DFT results

Calculations on Al8SSe5Te2 in Pm, no. 6 with PBE+D3(BJ) yield a V/N of 25.8 A^3/atom. With r²SCAN, we obtain for Mn4P in Pm-3m, no. 221 (remark: not the ground state) an E_f of 0.13 eV per atom. With GGA-PBE, we obtain for Cd4Zn2Se3Te3 in Cm a shortest Zn–neighbor distance in the first coordination shell of 2.473 angstrom and a maximum distance from Zn to its first-shell neighbors of 2.681 angstrom. Calculations on MgO4Zn3 in Amm2, no. 38 (+2% axial strain along [100] at fixed cross-section) with PET-OMAD-S (machine-learned potential) yield a strain energy of 3.414 meV/atom and a uniaxial stress σ (positive in tension) of 4.386 GPa. Calculations on Ca2O5Zn3 in Immm, no. 71 (under 4 GPa pressure) with GGA-PBEsol yield a V/N of 11.4 A^3/atom. With GGA-PBE, we obtain for wurtzite ZnSe in P63mc (remark: without LO-TO splitting) a top zone-centre optical mode of 203 cm^-1. Experiment gives ZnSe (zinc blende, F-43m) a highest zone-centre phonon of 205 cm⁻¹ (powder, 300 K, Raman scattering). Calculations on CsMn2P2 in I4/mmm, no. 139 ((110) biaxial strain, ε = -1.5%) with GGA-PBE yield a magnetic moment per atom of 0.73 μB per atom. With GGA-PBEsol, we obtain for VNiSi in F-43m a density of electronic states g(E) within roughly 0.2 eV on either side of the Fermi level of 1.327 states/eV per atom, a DOS spin polarization near EF of 78.62 % and a highest spin magnetic moment among all atomic sites of 0.727 Bohr magnetons. With DFT-LDA, we obtain for BaO2 (barium peroxide) in Fm-3m, no. 225 a density of electronic states g(E) within roughly 0.2 eV on either side of the Fermi level of 2.958 states/eV per atom and a Fermi-surface average of vF of 1.214 10⁵ m/s. Calculations on CMg3Te in Pm-3m, no. 221 ((001) biaxial strain, ε = -1.2%) with PBEsol+D3(BJ) yield a computed Eg^dir of 0.763 eV. Calculations on Ba2BiTaO6 in R-3 with HSE06@PBE yield a computed Eg^dir of 3.796 eV. When Ba2BiTaO6 (R-3) is measured, the band gap is 3.2 eV (film, 40 nm, optical absorption). Calculations on CN3NbTa3 in Cm, no. 8 with r²SCAN yield a shortest N–neighbor distance in the first coordination shell of 1.991 angstrom and a maximum distance from N to its first-shell neighbors of 2.112 angstrom. With GGA-PBE, we obtain for Cu2InScO4 in P-31m a computed band-gap energy of 1.18 eV. With GGA-PBEsol, we obtain for Ir5Ni2Pt in Pm (at 6 GPa) an a-axis lattice constant of 4.580 angstrom, a b-axis length of 4.326 angstrom, a unit-cell edge length c of 5.322 angstrom, a mass density of 20.05 g/cm3, a mean NN distance of 2.601 angstrom and an Ir-site bond length averaged over the 12 nearest neighbours of 2.654 angstrom. Calculations on Mg4GeSiO8 in P3m1 with rigid-ion Morse (force field) yield a lowest zone-centre optic mode frequency (negative when imaginary) of 86.57 cm^-1. With PET-MAD-S 1.6+D3(BJ) (machine-learned potential), we obtain for ScAlO3 (scandium aluminate) in R3, no. 146 ((0001) biaxial strain, ε = -0.5%) a V/N of 9.9 A^3/atom. In the lab, unstrained ScAlO3 (Pnma) shows a volume of 9.30 Å³/atom (293 K, diffraction). Calculations on O9SnSr3Ti2 in P4/mmm, no. 123 with MACE-MPA-0 (machine-learned potential) yield an E_f of -2.97 eV per atom. With GGA-PBEsol, we obtain for Al2O6ScY in R32, no. 155 a conduction-band effective mass of 3.03 m_0. With GGA-PBE, we obtain for AlMn2O6V in R3, no. 146 (remark: not the ground state) a magnetic moment per atom of 1.00 μB per atom. With PET-OMat-S (machine-learned potential), we obtain for CoCu5Sn6 in P-3m1, no. 164 (+2% axial strain along [1-100] at fixed cross-section) a strain energy of 2.597 meV/atom and a uniaxial stress σ (positive in tension) of 2.107 GPa. Calculations on Ge4Si3Sn in Cm, no. 8 ((001) biaxial strain, ε = +0.8%) with r²SCAN yield a V/N of 23.3 A^3/atom. Calculations on N3Nb2Zr2 in I4/mmm, no. 139 (+3.6% axial strain along [110] at fixed cross-section) with DFT-LDA yield a computed band-gap energy of 0.00 eV. Calculations on NiO in R-3m (+1.2% biaxial strain in the (11-20) plane) with GGA-PBEsol yield a magnetic moment per atom of 0.00 μB per atom. With GGA-PBE, we obtain for Mn3NiSi2 in Pmc21 a magnetic moment per atom of 0.97 μB per atom.